Calculated properties

Compound & Space group & Case & Theory & Volume [Å³/atom] & lab value \\
\hline
Ir9Zn5GaSi3 & Amm2 & - & r²SCAN & 13 & - \\
TiAl2MgO6 & R3, No. 146 & - & r²SCAN+U & 9 & - \\
SiC & P2_1, No. 4 & - & r²SCAN & 11 & SiC (27-layer polytype, R3m): volume = 10.34 Å³/atom (diffraction) \\
Pd6Yb2Si & R-3m, No. 166 & - & LDA & 16 & - \\
Zr3MnCa2O9 & P-3, No. 147 & - & r²SCAN & 13 & - \\
Cu11IrNi14Co18 & R-3m, No. 166 & - & r²SCAN & 11 & - \\
Ga6CdMg16PbAg8S32 & P222, No. 16 & - & r²SCANh & 23 & - \\
Ba2N & Fd-3m, No. 227 & - & r²SCAN+rVV10 & 33 & Ba2N (R-3m): volume = 35.03 Å³/atom (293 K, diffraction) \\
MgAl2Te2S2 & C2 & - & r²SCAN+rVV10 & 27 & - \\
NaCl-type PrN & - & no spin & r²SCAN & 18 & PrN (Fm-3m): volume = 16.93 Å³/atom (diffraction) \\
CuVO3 & P-1 & - & r²SCAN+U & 12 & - \\
Zr2O & I4_1/amd, No. 141 & - & r²SCAN & 16 & - \\
Ba2H7B & P3m1, No. 156 & - & r²SCAN+rVV10 & 13 & - \\
Ni20CsN4 & P4/mmm, No. 123 & - & r²SCAN & 13 & - \\
V5B2HS & I4/mcm, No. 140 & - & r²SCAN & 10 & - \\
CsKCu2TeS & Pmmn & - & r²SCAN & 34 & - \\
Ge3As2Te6 & C2/m, No. 12 & - & rev-vdW-DF2 & 28 & - \\
Ga5Al(BO3)6 & P-3 & - & r²SCAN & 8 & - \\
CsB4O6 & R-3 & - & r²SCAN & 13 & - \\
Ca3Nb4O12Cl2 & C2/c & - & r²SCAN & 14 & - \\
CuPt14Ge & P2, No. 3 & - & r²SCAN & 15 & - \\
Ta3Ti2Ba4TlO16 & P4/mmm, No. 123 & - & r²SCAN+rVV10 & 14 & - \\
Zr2Se & P4/nmm, No. 129 & - & r²SCAN & 22 & Zr2Se (Pnnm): volume = 19.98 Å³/atom (diffraction) \\
α-AgSbS2 & C2/c, No. 15 & - & r²SCAN+rVV10 & 23 & volume = 23.17 Å³/atom (diffraction) \\
VGeSi & P3_212, No. 153 & - & r²SCAN & 13 & - \\
HfThO4 & C2/c, No. 15 & - & r²SCAN & 14 & - \\
AgCuO2 & C2/m & - & r²SCAN+U+rVV10 & 12 & AgCuO2 (R-3m): volume = 12.39 Å³/atom (diffraction) \\
Se2S6 & Fddd, No. 70 & - & r²SCAN+rVV10 & 26 & - \\
InAgSe2 & R-3m, No. 166 & - & r²SCAN & 23 & InAgSe2 (I-42d): volume = 27.00 Å³/atom (diffraction) \\
Sn7Cs24As2Te23 & P1, No. 1 & - & HSEsol & 46 & - \\
In2PtK4 & P-3m1, No. 164 & - & r²SCAN+rVV10 & 49 & - \\
Al3CoO6 & Ia-3, No. 206 & - & HSE & 9 & - \\